First-principles data

crystal & space group & functional & average volume per atom [Å3/atom] & experiment \\
\hline
dimethyltellurium diiodide & C2/c, No. 15 & DFT-r2SCAN & 19.8 & volume 18.22 Å³/atom (120 K, diffraction) \\